First-principles data

At the PET-MAD-S 1.6 (machine-learned potential) level, Ta16AgAu (C2/m) shows a formation enthalpy of 0.01 eV per atom. At the TPSS level, SrTaB4 (P6/mmm) shows a mean density of states in a window of roughly ±0.2 eV centred on EF of 0.266 states/eV per atom. According to GGA-PBEsol, MgHg4STe4 (I-4m2) has a formation enthalpy of -0.26 eV per atom. At the SevenNet-0 (machine-learned potential) level, Ti4N3 (I4/mmm) (at 5 GPa) shows an average volume per atom of 10.7 Å3/atom. According to HSE, Mg3Cd3S4Se2 (P3m1) has a lattice parameter along the a axis of 4.158 Å, a lattice constant c of 20.23 Å, a mass per unit volume of 3.816 g/cm³, an avg. NN distance rNN of 2.522 Å, a d_min(Mg–first shell) of 2.452 Å and a longest Mg bond length in the first coordination shell of 2.580 Å. In the lab, unstrained Mn0.5Al0.5Ni3 (alloy, Pm-3m) shows a saturation moment per atom of 0.465 μB (Spontaneous magnetisation extrapolated to 0 K). At the GGA-PBEsol level, MnNi6Al (P4/mmm) (in the MnNi6In lattice) shows a net magnetization of 0.66 μ_B/atom. At the GGA-PBEsol level, Pd2InPb3 (Fmm2) shows an elastic-constant Debye temperature TD of 180.9 K. At the RPA@r²SCAN level, TaPd (P4/mmm) shows a formation enthalpy of -0.31 eV per atom. According to HSE, CuPtPd4Au2 (I4/mmm) has an average volume per atom of 15.2 Å3/atom. In the lab, SO2 (Aea2) shows a = 6.07, b = 5.94, c = 6.14 Å (143 K, diffraction, on the paper's own axes). In the lab, SO2 (phase not stated) shows a density of 1.928 g/cm³ (82 K). At the HSE06+D3 level, SO2 (Aea2) shows a lattice parameter along the a axis of 6.099 Å, a lattice parameter b of 5.955 Å, a lattice constant c of 6.275 Å, a mass per unit volume of 1.867 g/cm³, an avg. NN distance rNN of 1.423 Å and a d_min(S–first shell) of 1.423 Å. At the r²SCAN level, RbFeF6 (R-3m) shows an average volume per atom of 15.0 Å3/atom. At the HSE level, Cu3As2O8 (P-1) (-2.25% [100] uniaxial strain) (remark: not the ground state) shows a calculated energy band gap of 3.29 eV. According to GGA-PBEsol, Zn6Te5Se (C2/m) has a mean density of states in a window of roughly ±0.4 eV centred on EF of 0.421 states/eV per atom. At the vdW-DF level, PmPo (Fm-3m) (remark: without LO-TO splitting) shows an ω_max(Γ) of 114 cm⁻¹. According to GGA-PBEsol, PuGa (I4/mmm) has an average volume per atom of 20.2 Å3/atom. According to BEEF-vdW, NbC (P-6m2) (+0.8% [0001] uniaxial strain) has a mean density of states in a window of roughly ±0.2 eV centred on EF of 0.854 states/eV per atom, an average Fermi velocity of 3.521 10⁵ m/s, a ΔE vs. the undeformed cell of 1.337 meV atom⁻¹ and a uniaxial tensile stress (negative in compression) of 4.862 GPa. At the MACE-MPA-0 (machine-learned potential) level, In4Al2N3P3 (P3m1) shows an average volume per atom of 18.8 Å3/atom. According to TM, HfV2SiC4 (P3m1) (at 8 gigapascals) has a mean density of states in a window of roughly ±0.2 eV centred on EF of 0.614 states/eV per atom. At the SCAN+rVV10 level, Ga4BPAs4 (Imm2) (remark: doubtful: it includes the strain energy of another functional's geometry) shows a formation enthalpy of -0.20 eV per atom. As measured, unstrained C3H5N9 (P-1) has a volume of 9.92 Å³/atom (150 K, diffraction). According to r²SCAN+D3(BJ), C3H5N9 (P-1) (biaxial ε∥ = +3%, (001) plane) (remark: doubtful: the cell isn't fully relaxed) has an average volume per atom of 9.9 Å3/atom. At the r²SCAN level, CoNi12Ag3 (P4/mmm) shows an elastic stiffness constant C13 of 155.7 GPa, an elastic stiffness constant C33 of 246.9 GPa, an elastic stiffness constant C44 of 110.5 GPa, a largest on-site spin moment of 2.119 μB, a Poisson's ratio (Voigt–Reuss–Hill average) of 0.314 and a polycrystalline longitudinal sound velocity of 5.503 km/s. According to LAK, KNiGaF6 (P312) has a calculated energy band gap of 3.93 eV. In experiments on C14H14I6Sn (Cc) at ambient pressure, the volume is 16.88 Å³/atom (300 K, diffraction). At the r²SCAN level, C14H14I6Sn (Cc) (at 3 gigapascals) shows an average volume per atom of 14.1 Å3/atom. Measurements on SnO2 (P42/mnm) find a volume of 11.91 Å³/atom (diffraction). At the MS-B86bl level, anatase-type SnO2 shows an average volume per atom of 14.0 Å3/atom.